Simulation summary

r2SCAN0 predicts that cubic SrTiO$_{3}$ has an incompressibility of 206 GPa. As measured, SrTiO3 (Pm-3m) has a bulk modulus of 176 GPa (298 K, isothermal).
HSE06+D3 predicts that rutile ZnF$_{2}$ in P4$_{2}$/mnm has an incompressibility of 115 GPa. When it is measured, the bulk modulus is 105.2 GPa (adiabatic).
PBEsol predicts that zircon-type CeVO$_{4}$ has an incompressibility of 122 GPa. As measured, it has a bulk modulus of 118.9 GPa (zircon, high-pressure powder XRD).
PBE+D3 predicts that sillenite-type Bi$_{12}$GeO$_{20}$ has an incompressibility of 59 GPa. In the lab, it shows a bulk modulus of 63.3 GPa.